Computed values

[HSE] Ni2Hf2Mg in P4/mbm, No. 127: theoretical bandgap energy = 0.00 eV
[GGA-PBEsol] Al9Fe2Ba in P6/mmm, No. 191, Mn substituting for Fe, 16.7% Mn doping: a = 7.968 Å, unit cell dimension c = 3.885 Å, average distance from the dopant site to its 9 nearest neighbors = 2.476 Å, atomic volume change ΔΩ/Ω0 = 0.443 %
[r²SCAN+SOC] V2Te in P4/nmm, No. 129, S substituting for Te, 1/8 substitution (remark: doubtful: it includes the strain energy of another functional's geometry): substitution energy E_sub = -1.65 eV
[r²SCAN] Pt14FeTa in P4/mmm, No. 123, neutral Pt vacancy (site 3 of 5), supercell size: 32 atoms (remark: doubtful): total magnetization of the cell = 11.61 μ_B
[vdW-DF-cx] AlAu2Hf3 in Fd-3m, No. 227, Cd substituting for Au, 1/8 substitution (remark: doubtful: it includes the strain energy of another functional's geometry): substitution energy E_sub = 1.31 eV
[GGA-PBEsol] AgPdYMg(110) in F-43m, No. 216, 21.6 Å thick: DOS within ~0.2 eV of EF = 0.650 states/eV per atom
[GAM] AmCl3 in P63/m, (0001) surface, 8.2 Å film (remark: doubtful): work function Φ = 6.71 eV
[SevenNet-l3i5+D3(BJ) (machine-learned potential)] AlGaMgO4 in C2/m, No. 12, neutral O vacancy (next to 3 Ga and 2 Mg), vs. pure elements, 42 atoms/cell: formation energy E_f = 5.36 eV
[HSE] Sr3CaHf4O12 in Pm, Ta substituting for Hf (site 1 of 2), 1 in 8: theoretical maximum gap around the Fermi energy = 4.315 eV, theoretical energy of the lowest unoccupied state relative to the highest occupied state = 0.991 eV, total magnetization of the cell = 1 μ_B, largest local magnetic moment (spin contribution) = 0.438 μ_B
[r²SCAN+D3(BJ)-ATM] cubic SrTiO3 in Pm-3m, neutral O vacancy, 40-atom cell, from the pure elements (remark: doubtful): formation energy E_f = 6.03 eV
[r²SCAN] MoTiHfSi6 in P2, No. 3, Ag substituting for Ti, 1/4 substitution: substitution energy E_sub = 4.06 eV
[HSE] MgCaSb in I4/mmm, No. 139: theoretical bandgap energy = 0.00 eV
[PET-OMat-S (machine-learned potential)] CrAlZr6O2 in Amm2, No. 38: modulus of rigidity (Hill average) = 64.08 GPa, Young's modulus (Voigt–Reuss–Hill average) = 162.1 GPa, frequency of the highest optical mode at Γ in the computed cell = 402.7 cm-1, ΔE_mix vs. Cmcm Zr3AlO and Cmcm Zr3CrO = 4.763 meV per atom, Poisson's ratio (Hill) = 0.265, longitudinal wave speed cL in a polycrystal = 5.682 km/s
[r²SCAN] scandium bromide, Se substituting for Br in a sheet, 4.17% Se doping: total magnetization of the cell = 1 μ_B, largest local magnetic moment (spin contribution) = 0.647 μ_B
[HSE] Nb2TaHfC4 in R3m, No. 160, O substituting for C (next to 3 Hf and 3 Nb), 1/16 substitution: substitution energy E_sub = -2.98 eV
[r²SCAN] SnCu8(001) in I4/mmm, No. 139, 7.4 Å thick (remark: doubtful: the k-mesh, or the interpolation on it, may be too coarse): work function Φ = 4.54 eV
[HSE] AlAuNiZr(10-10) in P-3m1, No. 164, 7.4 Å thick (remark: doubtful: it includes the strain energy of another functional's geometry): E_surf = 2.13 J/m²
[r²SCAN+SOC] t-zirconia, Pd substituting for Zr, 1/16 substitution: theoretical maximum gap around the Fermi energy = 2.269 eV, theoretical energy of the lowest unoccupied state relative to the highest occupied state = 2.269 eV [experimental value: undoped ZrO2 (tetragonal, P42/nmc): band gap = 5.8 eV]
[PET-OMAD-S (machine-learned potential)] GaZn3Mo2Ta4 in Amm2, No. 38 (remark: doubtful: the cell and its end members may not have kept one structure): ΔE_mix vs. P4/mbm Ta2MoGa2 and P4/mbm Ta2MoZn2 = -10.47 meV per atom
[r²SCAN] bismuth indate in Pnma, No. 62: a = 6.038 Å, lattice constant b = 8.126 Å, unit cell dimension c = 5.600 Å [experimental value: a = 5.955, b = 8.386, c = 5.602 Å (diffraction, on the paper's own axes)]
[GGA-PBEsol] Cu2NiRh(010) in C2/m, No. 12, 7.7 Å thick: DOS within ~0.2 eV of EF = 1.304 states/eV per atom, spin polarisation in the vicinity of the Fermi level = -29.20 %, largest local magnetic moment (spin contribution) = 0.622 μ_B
[GGA-PBEsol] BiInRh(110) in F-43m, No. 216, 11.4 Å thick: E_surf = 0.84 J/m²
[r²SCAN] YSi3 in I4/mmm, No. 139, Co substituting for Si (site 2 of 2), 1/24 substitution: DOS within ~0.4 eV of EF = 0.342 states/eV per atom
[r²SCAN] barium iron niobate in P4/mmm, No. 123, neutral antisite Fe on the Nb sublattice, vs. pure elements, 40 atoms/cell (remark: not the ground state; doubtful): formation energy E_f = 5.62 eV
[HSE] Al4PtGe, (101)-oriented film, approximately 14 Å thick, indexed in the unit cell of the ordered structure: DOS within ~0.2 eV of EF = 0.157 states/eV per atom
[r²SCAN+rVV10] CaMnOS in Cmc21, (100) surface, 7.5 Å film (remark: not the ground state; doubtful: the cells may differ in a second way, such as a distortion that only some of them made, so their differences needn't come from the stated change): E_vac − E_CBM = 2.33 eV
[HISS+SOC] CuLi4NBr2(100) in Immm, No. 71, 9.1 Å thick: ionization potential (IP) = 3.94 eV
[r²SCAN+rVV10] α-molybdenum trioxide in Pnma, No. 62, Fe substituting for Mo, 6.25% Fe doping (remark: doubtful: the cells may differ in a second way, such as a distortion that only some of them made, so their differences needn't come from the stated change): a = 13.83 Å, lattice constant b = 3.687 Å, unit cell dimension c = 3.914 Å, average distance from the dopant site to its 4 nearest neighbors = 1.866 Å, atomic volume change ΔΩ/Ω0 = 0.926 %
[HISS] layered lithium niobite, Co substituting for Nb, 12.5% Co doping: theoretical maximum gap around the Fermi energy = 0.855 eV, theoretical energy of the lowest unoccupied state relative to the highest occupied state = 0.855 eV, total magnetization of the cell = 4 μ_B, largest local magnetic moment (spin contribution) = 2.422 μ_B
[optB88-vdW] MgY2ScC in P4/mmm, Cd substituting for Sc, 1 in 6 (remark: doubtful: it includes the strain energy of another functional's geometry): substitution energy E_sub = 1.05 eV
[r²SCAN] ZnMn3F8 in C222, No. 21, neutral F vacancy (site 3 of 3), supercell size: 36 atoms (remark: not the ground state): total magnetization of the cell = 44 μ_B, largest local magnetic moment (spin contribution) = 4.449 μ_B
[rev-vdW-DF2] cubic antiperovskite rubidium auride oxide, neutral Ar at an interstitial site, vs. pure elements, 40 atoms/cell (remark: doubtful: it includes the strain energy of another functional's geometry): formation energy E_f = 0.69 eV